Calculated properties

Crystal; Space group; System; measured; Theory; Remark; Result
CrFe; Pm-3m; -; -; PBE; -; "crystal density 7.945 g cm⁻³; nearest-neighbor distance averaged over all atoms 2.446 Å; average distance d_avg from Cr to the 8 nearest atoms 2.446 Å; average distance d_avg from Fe to the 8 nearest atoms 2.446 Å"
SiGe3O8; C2, #5; -; -; PBE; doubtful: it includes the strain energy of another functional's geometry; E_mix (ref. SiO2 and GeO2, both P41212) 8.309 meV per atom
(11-20) Zn3Hg2S4Se surface; R3m, #160; 5.9 Å film; -; PBE; doubtful: it includes the strain energy of another functional's geometry; surface energy per unit area 0.32 J/m2
B2PN; -; sheet; -; r2SCANh; -; ionization energy 5.33 eV
Cd2SeTe; P3m1, #156; -; -; PET-OMat-S (machine-learned potential); -; V/N 33.1 Å3/atom
(11-20) VBC surface; P-6m2, #187; 4.1 Å film; -; PBE; -; E_vac − EF 5.17 eV
(11-20) SiGe surface; P3m1, #156; 7.9 Å film, hydrogen-capped; -; HSE06; -; ionization energy 5.02 eV
KLiAu2S2; Amm2; (010) surface, 14.7 Å film; -; PBEsol; doubtful: the cells may differ in a second way, such as a distortion that only some of them made, so their differences needn't come from the stated change; ionization energy 4.70 eV
NiSi; -; (001) slab, about 11 Å thick; -; LDA; -; E_vac − EF 4.65 eV
WMoSi4; P4/mmm; (110) surface, 6.8 Å film; -; PBE; -; E_vac − EF 4.25 eV
VTiSi4; P2/c, #13; neutral Si vacancy (next to 5 Si, 2 Ti and 3 V), 24-atom cell; -; LDA; -; density of states N(E) averaged over approximately EF ± 0.4 eV 0.439 states/eV per atom
InAl3C3; P-6m2; neutral Al-on-In antisite, 28-atom cell, from the pure elements; -; WC; doubtful: it includes the strain energy of another functional's geometry; ΔEf -0.69 eV
InGa3Sb3As; Amm2; -; -; PBE; -; V/N 30.1 Å3/atom
Al2GaN3; P-3m1, #164; -; Al2GaN3 (alloy, P63mc): band gap 4.87 eV (film, optical transmittance and reflectance); r2SCAN+rVV10; -; theoretical electronic band gap 3.58 eV
AlFe3Co2Ni2; I4mm; -; -; PBEsol; -; net magnetic moment μ 1.49 μ_B/atom
1T-TaS2; -; 2D sheet, 4 layers; TaS2 (P-3m1): work function 5.2 eV; PBE; -; E_vac − EF 5.10 eV
SiAl2; I4/mmm, #139; Ni incorporated on the Al sublattice, 1 in 18; -; PBE; -; "cell length a 2.924 Å; unit-cell parameter c 10.96 Å; mean dopant–neighbour distance over the 12 closest atoms 2.761 Å; relative variation of the volume per atom -0.103 %"
(11-20) AlYO3 surface; R-3c, #167; 10.6 Å film; -; CHGNet 0.3.0 (machine-learned potential); -; surface energy per unit area 0.97 J/m2
(100) orthorhombic SnPd surface; -; 9.3 Å film; -; PBE; -; density of states N(E) averaged over approximately EF ± 0.2 eV 0.419 states/eV per atom
Ta2GaBiSe8; P2, #3; -; -; optB88-vdW; doubtful: it includes the strain energy of another functional's geometry; E_form -0.54 eV/atom
(110) SnMgS2 surface; P4/mmm, #123; 11.2 Å film; -; LDA; doubtful: it includes the strain energy of another functional's geometry; surface energy per unit area 0.36 J/m2
Sb2STe2; R3m, #160; -; -; PBE+D3(BJ); -; "cell length a 4.144 Å; unit-cell parameter c 28.68 Å; crystal density 6.198 g cm⁻³; nearest-neighbor distance averaged over all atoms 2.899 Å; average interlayer spacing 9.560 Å"
BiSb3Te4Se2; -; neutral Sb vacancy (next to 3 Se and 3 Te) in a sheet, 20-atom cell; -; PBE; doubtful; "total spin moment ms of the cell 0.299 Bohr magnetons; largest on-site spin moment 0.024 Bohr magnetons"
(100) VTiO4 surface; P-42_1m, #113; 9.1 Å film; -; MACE-MPA-0 (machine-learned potential); -; surface energy per unit area 0.60 J/m2